At the r2SCAN+rVV10 level, RbTlSe [F4̄3m] shows a density of 5.32 g/cm³ and a cohesive energy of 2.73 eV/atom.

At the DFT (r2SCAN) level, Nb₆OsPt [Pm3̄] shows a magnetic moment of 0.00 μB per atom.

According to DFT (r2SCAN), EuNi₂Si₂ [I4/mmm] has a bulk modulus of 113 GPa.

At the DFT (r2SCAN) level, Ca5IrZn4 [P-1] shows a formation energy of -0.30 eV per atom.

According to r2SCAN+U+rVV10, post-perovskite dimanganese trioxide [Cmcm] has a volume of 9.4 Å³ per atom. Experimentally, Mn2O3 (Ia-3) has a volume of 10.45 Å³/atom (diffraction).

At the DFT (PBE) level, KCuTe [Cmcm] shows a formation energy of -0.50 eV per atom.

According to r2SCAN+U, Li₄CoTeO₆ [C2] has a density of 4.61 g/cm³ and an energy above competing phases of -23 meV/atom.

At the r2SCAN+U level, LiMoF₆ [P1̄] shows a magnetisation of 0.11 T and a lead of parallel spins over the best other order of 0.0 meV per magnetic atom.

According to DFT (PBE), rock-salt LaS [Fm-3m] has a density of 5.58 g/cm³, an energy above competing phases of -270 meV/atom, a cohesive energy of 5.82 eV/atom and a states at Fermi level of 0.63 per eV per atom. As measured, LaS (Fm-3m) has a density of 5.75 g/cm³ (293 K) and a cohesive energy of 281.16 kcal/mol.

At the HSEsol level, CdBePN₃ [Cc] shows a volume of 9.7 Å³ per atom.

According to r2SCAN+rVV10, Li₂PtO₆H₆ [P3̄1m] has a magnetic moment of 0.00 μB per atom.

According to DFT (PBE), LaPtAl₂Si [I4mm] has a magnetic moment of 0.00 μB per atom.